Q: What does rev-vdW-DF2 give for Sb(Ti) in Mo1 S3 Te1 Ti1 (P3m1) (site fraction 1/4)?
A: The ΔE_sub is 3.7 eV.

Q: What does DFT (PBEsol) give for Cd(Ga) in Ga3 Nb2 Zr3 (P6_3/mcm) (site fraction 1/12)?
A: The lattice parameter along the a axis is 7.970 Å, the cell length c is 5.373 Å, the average nearest-neighbor distance at the 11-coordinate dopant site is 2.916 Å and the change in cell volume per atom is 0.799 %.

Q: What does PET-OMat-S (machine-learned potential) give for neutral Vac(Li) in Li1 O2 Ti1 (I4_1/amd) (pure-element reservoirs, 32-atom supercell)?
A: The formation enthalpy is 1.5 eV.

Q: What does PET-OMAD-S (machine-learned potential) give for neutral Al(i) in Al6 La1 Y1 (P-6m2) (pure-element reservoirs, 48-atom supercell)?
A: The formation enthalpy is 2.3 eV.

Task: estimate the r2SCAN meta-GGA result for tetragonal PbTiO3 (P4mm) (remark: doubtful: it relaxed to a cell whose proportions differ from the given one's by over 8%).
Answer: volume per atom 13 Å^3/atom
In experiments on PbTiO3 (P4mm), the volume is 12.68 Å³/atom (298 K, diffraction).

Task: estimate the DFT (PBEsol) result for the (010) surface plane of Co1 Ge1 Ni1 Si1 (P2_1/m) (9.7-Å-thick slab).
Answer: DOS within ~0.2 eV of EF 0.464 states/eV per atom

Q: What does r2SCAN meta-GGA give for neutral Si(i) in Co1 Ni1 Si4 (P-1) (pure-element reservoirs, 36-atom supercell) (remark: doubtful: it includes the strain energy of another functional's geometry)?
A: The formation enthalpy is 4.4 eV.

Q: What does HSE06 hybrid DFT give for GeTiO4 (Cmmm)?
A: The computed widest band gap in the vicinity of the Fermi level is 2.761 eV and the computed E_LUMO − E_HOMO is 2.761 eV.